Ta2ZnC [R-3m]; r²SCAN+D3(BJ); average volume per atom: 14 A^3/atom
In3P2Sb [No. 119]; PET-OMAD-S (machine-learned potential); Hill-averaged shear modulus GH: 23.31 GPa; VRH-averaged elastic modulus E: 61.17 GPa; c11: 89.69 GPa; c12: 27.46 GPa; c13: 44.78 GPa; c33: 75.29 GPa
ordered W0.5Mo0.5Si0.25Ge1.75 [No. 107]; HSE06; density of electronic states g(E) within roughly 0.4 eV on either side of the Fermi level: 0.121 states/eV per atom; ΔE_mix vs. P4/mmm WMoGe4 and P4/mmm WMoSi4: 12.09 meV atom⁻¹
TiZn2Si [P4/mmm]; PBEsol; Debye temperature from elastic constants: 498.7 K
TiVGe [No. 139]; SevenNet-0 (machine-learned potential); bulk modulus B: 136 GPa
HfPb2GeO8 [No. 65]; r2SCAN; orientationally averaged effective hole mass (harmonic average): 1.898 m_e
MgLaNi4 [F-43m]; r2SCAN; density of electronic states g(E) within roughly 0.2 eV on either side of the Fermi level: 0.909 states/eV per atom; isotropically averaged Drude plasma energy: 3.490 eV; orientation-averaged ρλ product: 12.56 10⁻¹⁶ Ω m²
NaGaIn2Br6 [No. 148], using the NaGaIn2Cl6 cell parameters; PBEsol (remark: without LO-TO splitting); maximum zone-center phonon frequency (no LO-TO splitting): 253 cm^-1
L12 AuNi3, using the AuCu3 cell parameters; HISS; density of electronic states g(E) within roughly 0.2 eV on either side of the Fermi level: 0.744 states/eV per atom; spin polarization around the Fermi energy: -68.62 %; maximum atom-resolved spin moment: 0.906 Bohr magnetons
SrCa2LaNi [No. 123]; r²SCAN+SOC; average volume per atom: 36 A^3/atom
ordered Y2In0.5Ga0.5N3 [No. 10], using the Sc4InGaN6 cell parameters; PBEsol; calculated direct gap Eg,dir: 0.898 eV
ruthenium monoboride (RuB) [No. 187]; PET-OMAD-S (machine-learned potential) (remark: without LO-TO splitting); maximum zone-center phonon frequency (no LO-TO splitting): 574 cm^-1
HfZrNbN2 [No. 160]; LDA; average volume per atom: 13 A^3/atom
LaNaS2 [No. 160], using the LaInS2 cell parameters; HSE06; calculated direct gap Eg,dir: 3.980 eV
Ca4GeTe5 [I4]; AM05 (remark: doubtful: it includes the strain energy of another functional's geometry); E_form: -1.3 eV per atom
VPtNi [No. 187]; r2SCAN; unit-cell edge length a: 4.123 angstrom; c lattice constant: 2.625 angstrom; density: 13.10 g/cm3; mean nearest-neighbour distance: 2.462 angstrom
CoGe2 [Cmce], -0.75% biaxial strain in the (001) plane; r2SCAN; unit-cell edge length a: 10.71 angstrom; unit cell dimension b: 5.561 angstrom; c lattice constant: 5.633 angstrom; density: 8.085 g/cm3; mean nearest-neighbour distance: 2.437 angstrom; shortest center-to-vertex distance in the Ge coordination polyhedron: 2.432 angstrom [experiment: unstrained CoGe2 (face-centered orthorhombic): density 7.5 g/cm³]
vanadium(V) oxide (V2O5) [No. 2], uniaxial strain ε = +1% along [100]; vdW-DF-cx; calculated direct gap Eg,dir: 1.887 eV [experiment: unstrained V2O5 (Pmmn): smallest direct gap 2.3 eV (powder, diffuse reflectance)]
Mg10GdY [C2/m]; HSE06; net magnetization: 0.6 μB per atom
chalcopyrite BeSnP2; PBEsol; Hill-averaged shear modulus GH: 51.32 GPa; VRH-averaged elastic modulus E: 126.3 GPa; c11: 127.0 GPa; c12: 54.85 GPa; c13: 52.95 GPa
ZnScSe2 [No. 166]; LDA; density of electronic states g(E) within roughly 0.2 eV on either side of the Fermi level: 0.542 states/eV per atom; average Fermi velocity: 3.366 10⁵ m/s
Co2NiZnN [No. 123]; PET-OMat-S (machine-learned potential); E_form: -0.1 eV per atom
Pt7Ni2 [No. 162], under biaxial strain of +0.8% in the (11-20) plane; HSE12s (remark: doubtful); E_strain: 2.098 meV atom⁻¹; mean in-plane stress (negative in compression): 2.839 GPa
CsLuInF7 [Amm2]; r2SCAN; average volume per atom: 16 A^3/atom